DFT results

Q: What does PBEsol give for tetragonal GaMnRh₂ (I4/mmm, No. 139)?
A: The ΔEf is -0.5 eV/atom.

Task: estimate the PBEsol result for tetragonal Sb₂TaTi₅ (P4̄m2, No. 115).
Answer: ΔEf -0.4 eV/atom

Q: What does PBEsol give for tetragonal FeMn (P4/mmm, No. 123) (remark: doubtful)?
A: The ΔEf is 0.0 eV/atom.

Q: What does PBEsol give for rhombohedral Ba₂O₉Ru₃Sr (R3̄m, No. 166)?
A: The ΔEf is -1.9 eV/atom.

Q: What does MS0 give for trigonal Se₂Te₄V₃ (P3m1, No. 156) (remark: doubtful: it includes the strain energy of another functional's geometry)?
A: The ΔEf is -0.5 eV/atom.

Task: estimate the HSE06 result for rhombohedral BaIn₄IrRh₂ (R3̄m, No. 166).
Answer: ΔEf -0.5 eV/atom

Task: estimate the BLYP result for α-AgGaO₂.
Answer: ΔEf -1.3 eV/atom

Q: What does GAM give for B2 PtTi (Pm3̄m, No. 221)?
A: The ΔEf is -0.6 eV/atom.

Task: estimate the MACE-MPA-0 (machine-learned potential) result for CsCl-type LaSb (Pm-3m).
Answer: ΔEf -1.0 eV/atom
Experimentally, LaSb (Fm-3m) has a formation enthalpy of -261.1 kJ/mol (300 K, direct-reaction isoperibol calorimetry).

Q: What does optB86b-vdW give for monoclinic SSeSn₄Te₂ (C2/m, No. 12) (remark: doubtful: it includes the strain energy of another functional's geometry)?
A: The ΔEf is -0.4 eV/atom.

Task: estimate the TM result for tetragonal Ag₆AlMg₈Sn (I4/mmm, No. 139) (remark: doubtful: it includes the strain energy of another functional's geometry).
Answer: ΔEf -0.1 eV/atom

Task: estimate the HSE06 result for LiNbO3-type LiO₃Ta.
Answer: ΔEf -2.8 eV/atom
In the lab, it shows a formation enthalpy of -1419.2 kJ/mol (hexagonal, 298 K).

Task: estimate the r2SCAN result for U3Si2C2 (I4/mmm) (remark: doubtful).
Answer: ΔEf -0.4 eV/atom

Task: estimate the r2SCAN result for Fe2Co3Zn (P-3m1) (remark: doubtful: it includes the strain energy of another functional's geometry).
Answer: ΔEf -0.1 eV/atom

Q: What does PBEsol give for monoclinic In₆Se₅ (C2/m, No. 12)?
A: The ΔEf is -0.4 eV/atom.

Task: estimate the mBEEF result for rhombohedral Sb₂Te₃Y₂ (R3̄m, No. 166) (remark: doubtful: it includes the strain energy of another functional's geometry).
Answer: ΔEf -0.3 eV/atom